* trigonal CGe₇ (space group P3m1), (0001) biaxial strain, ε = -1.6%: PBEsol energy difference ΔE with respect to the unstrained lattice 6.340 meV/atom, ⟨σ∥⟩ (tension positive) -3.083 GPa
* monoclinic O₇P₂Pb₂ (space group P2₁/c), (001) biaxial strain, ε = +1.5%: PBEsol atomic volume 16 Å³ per atom [lab value: unstrained O7P2Pb2 (P-1): volume = 13.86 Å³/atom (diffraction)]
* cubic CoTi (space group Pm3̄m), under 6 GPa pressure: CHGNet 0.3.0 (machine-learned potential) atomic volume 13 Å³ per atom
* rhombohedral BaNi₂O₈P₂ (space group R3̄), (101̄0) biaxial strain, ε = +1.5%: PBEsol calculated direct band gap 1.509 eV
* trigonal CaO₄Zn₃ (space group P3m1): PBEsol+D3 conduction-band effective mass 0.22 m₀
* ordered W₀.₅Mo₀.₅Se₂, free-standing 2D crystal, strained -1% along both in-plane axes: PBE lowest zone-center optical phonon frequency (negative if imaginary) 102.6 cm^-1
* hexagonal AsIn₂P₂Sc (space group P6̄m2): PBE+D3(BJ) atomic volume 27 Å³ per atom
* Ni3Pd (space group P-6m2): PET-OMat-S (machine-learned potential) compression modulus 189 GPa
* SSe₅Sn₃, free-standing 2D crystal: LAK (remark: doubtful) ionization potential (IP) 6.6 eV
* hexagonal N₃P₅Sn₃Zr₃ (space group P6̄): RPBE (remark: doubtful: the gap is so narrow that the bands may be crossed or inverted) calculated electronic band gap 0.1 eV
* Bh-ordered CoPt, under 6 GPa pressure: PET-OMat-S (machine-learned potential) atomic volume 13 Å³ per atom [lab value: CoPt (P4/mmm) at ambient pressure: volume = 13.34 Å³/atom (diffraction)]
* orthorhombic Ag₃Au (space group Cmmm): PBE largest Ag–ligand distance in the first coordination shell 2.939 Å
* rhombohedral AgAlSSe (space group R3m), (0001) biaxial strain, ε = -3%: r²SCAN+D3(BJ) energy difference ΔE with respect to the unstrained lattice 9.581 meV/atom, ⟨σ∥⟩ (tension positive) -2.273 GPa
* tetragonal CrHfN₃Nb (space group I4mm), using the HfTiNbN₃ cell parameters: LAK magnetic moment per atom 0.4 Bohr magnetons per atom
* orthorhombic Ge₃Pd₃TaTi₂ (space group Amm2), +3% equibiaxial strain in (100), other strain components zero: PET-OMat-S (machine-learned potential) energy difference ΔE with respect to the unstrained lattice 28.46 meV/atom, ⟨σ∥⟩ (tension positive) 8.799 GPa
* In2Ga2As3Bi (space group P3m1): PET-OMat-S (machine-learned potential) atomic volume 29 Å³ per atom
* SiO2 (space group C2): PBE0@PBE calculated electronic band gap 8.2 eV [lab value: SiO2 (amorphous, fused silica): band gap = 9.0 eV (298 K)]
* monoclinic NiSc₃Si₃ (space group C2/m): WC electronic density of states near the Fermi level (within about 0.4 eV) 0.577 states/eV per atom
* tetragonal As₃Ga₂NSc₂ (space group I4/mmm): MACE-MPA-0 (machine-learned potential) (remark: without LO-TO splitting) highest phonon wavenumber at q = 0 (without LO–TO splitting) 503 cm^-1
* SnGeO2, sheet: PBEsol electron affinity 2.6 eV
* β-GaSe (space group P6₃/mmc), +2% equibiaxial strain in (0001), other strain components zero: HSE06@PBE calculated direct band gap 1.160 eV [lab value: unstrained GaSe (P63/mmc): smallest direct gap = 1.97 eV (powder, diffuse reflectance)]
* hexagonal IrLi (space group P6̄m2): PBEsol (remark: doubtful) average Fermi velocity 3.916 10⁵ m/s
* monoclinic NbW₇ (space group C2/m): PBE theoretical density 17.56 g/cm3, average nearest-neighbor distance 2.759 Å, length of lattice vector a 5.531 Å, b 9.035 Å, lattice parameter c 5.539 Å, cell angle beta (conventional cell) 109.5 deg
* CuZr (space group Cmcm): PBE (remark: doubtful: it includes the strain energy of another functional's geometry) ΔE relative to the CsCl-type structure -25.44 meV/atom